Simulation summary

Compound, Symmetry, Theory, Average volume per atom [A^3/atom], experimental value
AlB2-type ZrB2, P6/mmm, r²SCAN, 10, volume = 10.18 Å³/atom (diffraction)